Gd2MoO3(SeO3)3 (P-1): theory against experiment

Volume: calculated: r²SCAN 13.52 Å³/atom | measured: 13.41 Å³/atom (293 K, diffraction)